Calculated properties

GePb5C5Sn (#25) / optB88-vdW (remark: doubtful: it includes the strain energy of another functional's geometry) / formation energy: 1.22 eV per atom
NiCuAl4 (P3m1) / HSE06 (remark: doubtful: it includes the strain energy of another functional's geometry) / formation energy: -0.20 eV per atom
ordered CdSe0.2Te0.8 (#82) / LDA (remark: doubtful: it includes the strain energy of another functional's geometry) / formation energy: -0.37 eV per atom
Nb2HfN (#36) / r2SCAN / formation energy: -0.85 eV per atom
Y2GeC (P63/mmc) / MS0 / formation energy: -0.55 eV per atom
ZrSc8N6 (#148) / MACE-MPA-0 (machine-learned potential) / formation energy: -1.57 eV per atom
Pd2Sc2Ge3 (#63) / PET-OMat-S (machine-learned potential) / formation energy: -0.73 eV per atom
GaAlNi3Ta (#47) / PBEsol / formation energy: -0.45 eV per atom
Zn3S2Te (P63mc) / r2SCAN / formation energy: -0.77 eV per atom
CuIrO4 (#65) / N12 (remark: doubtful) / formation energy: -0.53 eV per atom
Al3CuAg2 (#156) / MACE-MPA-0 (machine-learned potential) / formation energy: -0.02 eV per atom
Zn2Ni4Hf3 (#12) / MACE-MPA-0 (machine-learned potential) / formation energy: -0.40 eV per atom
Cd5NiTi2 (#139) / HSE06 / formation energy: 0.05 eV per atom
Zr5HfSe6 (#189) / HSE06 / formation energy: -1.14 eV per atom
TlCs2Cl3 (#71) / HSE06 / formation energy: -1.73 eV per atom
HfTe2 (hafnium ditelluride) (#194) / rVV10 / formation energy: -0.62 eV per atom
Y3Ba7C2 (#65) / r2SCAN (remark: doubtful: it includes the strain energy of another functional's geometry) / formation energy: 0.55 eV per atom
B2PN (#122) / r2SCAN / formation energy: -0.49 eV per atom
Cs2I3BrF2 (#107) / PET-MAD-S 1.6 (machine-learned potential) / formation energy: -1.62 eV per atom
GaIn2PAs2 (#119) / r2SCAN / formation energy: -0.39 eV per atom
ZnNaSeH (#166) / PBEsol+D3(BJ) / formation energy: -0.56 eV per atom
LaSb2 (lanthanum diantimonide) (#65) / r2SCAN (remark: doubtful: it includes the strain energy of another functional's geometry) / formation energy: -0.97 eV per atom; vs observed: LaSb2 (Cmce): formation enthalpy -276 kJ/mol (300 K, direct-reaction isoperibol calorimetry)
Sn4PdCa (#63) / PET-OMat-S (machine-learned potential) / formation energy: -0.42 eV per atom
C10H10I4N2Pt (#12) / optB88-vdW (remark: doubtful: it includes the strain energy of another functional's geometry) / formation energy: -0.14 eV per atom